Benchmark for CsB3O5 (P212121)

### Density
| source | value | notes |
|---|---|---|
| r2SCAN+rVV10 | 3.47 g/cm³ | calculated |
| DFT (r2SCAN) | 3.31 g/cm³ | calculated |
| expt. | 3.357 g/cm³ | single crystal |
| expt. | 3.39 g/cm³ | orthorhombic, single crystal |

### Volume
| source | value | notes |
|---|---|---|
| revPBE+D3 | 14 Å³/atom | calculated |
| HSE06+D3 | 13.32 Å³/atom | calculated |
| BLYP | 15.11 Å³/atom | calculated |
| r2SCAN+D3 | 13.27 Å³/atom | calculated |
| DFT (PBE) | 14.47 Å³/atom | calculated |
| r2SCAN+rVV10 | 13.03 Å³/atom | calculated |
| DFT (PBEsol) | 13.62 Å³/atom | calculated |
| PBE0 | 14.02 Å³/atom | calculated |
| DFT-LDA | 12.74 Å³/atom | calculated |
| hybrid DFT (HSE06) | 14.04 Å³/atom | calculated |
| rVV10 | 13.54 Å³/atom | calculated |
| r2SCAN0 | 13.5 Å³/atom | calculated |
| DFT (r2SCAN) | 13.67 Å³/atom | calculated |
| vdW-DF-cx | 13.45 Å³/atom | calculated |
| expt. | 13.35 Å³/atom | diffraction |
| expt. | 13.49 Å³/atom | diffraction |

### Band gap
| source | value | notes |
|---|---|---|
| AM05 | 5.46 eV | calculated |
| optB86b-vdW | 5.55 eV | calculated |
| DFT (PBE) | 5.27 eV | calculated |
| PBE0 | 7.79 eV | calculated |
| DFT (r2SCAN) | 6.13 eV | calculated |
| B3LYP, on the r2SCAN structure | 7.50 eV | calculated |
| CAM-B3LYP, on the r2SCAN structure | 10.29 eV | calculated |
| GLLB-SC, on the r2SCAN structure | 10.02 eV | calculated |
| QSGW with the vertex, on the r2SCAN structure | 10.29 eV | calculated |
| hybrid DFT (HSE06) | 7.21 eV | calculated |
| DFT-LDA | 5.67 eV | calculated |
| evGW0, on the r2SCAN structure | 9.20 eV | calculated |
| vdW-DF3-opt2 | 5.42 eV | calculated |
| PBE+D3 | 5.54 eV | calculated |
| expt. | 7.42 eV | optical gap, absorption edge |